Calculated properties

We ran GGA-PBEsol on Nb5Ni in Cmmm (+2% biaxial strain in the (001) plane, other dimensions held) (remark: without LO-TO splitting) and found that its ω_max(Γ) is 239 cm-1.

When trigonal InGa₂Al₃As₆ in P3m1, #156 (+3% biaxial strain parallel to (0001)) is calculated with PET-OMAD-S+D3(BJ) (machine-learned potential), the volume is 24 A^3/atom.

We ran WC on TiSiO4 in P2/c and found that its hole eff. mass (directional harmonic avg.) is 1.679 m_0.

Measurements on unstrained Ta2O5 (Pmmm) find a volume of 12.73 Å³/atom (diffraction). We ran SevenNet-l3i5+D3(BJ) (machine-learned potential) on Ta2O5 in Pmmn (+1.5% biaxial strain in the (001) plane) and found that its volume is 14 A^3/atom.

We ran r2SCAN meta-GGA on tetragonal LaIrGa₃ in I4mm, #107 and found that its ρ_ab (phonon-limited, 300 K) is 29.21 μΩ cm, its phonon-limited resistivity along the c axis at 300 K is 53.91 μΩ cm, its λ is 0.747 and its mean free path of electrons at 300 K is 4.287 nm.

We ran DFT-LDA on hexagonal CsCaCO₃F in P-6m2, #187 (remark: doubtful) and found that its hole eff. mass (directional harmonic avg.) is 1.611 m_0.

When orthorhombic Cd₂HgZnTe₄ in Amm2, #38 is calculated with HSE06 hybrid DFT, the calculated VBM–CBM gap is 1.1 eV.

We ran GGA-PBEsol on orthorhombic TiV₂Mn in Immm, #71 and found that its density of states within about 0.4 eV of the Fermi energy is 1.028 states/eV per atom.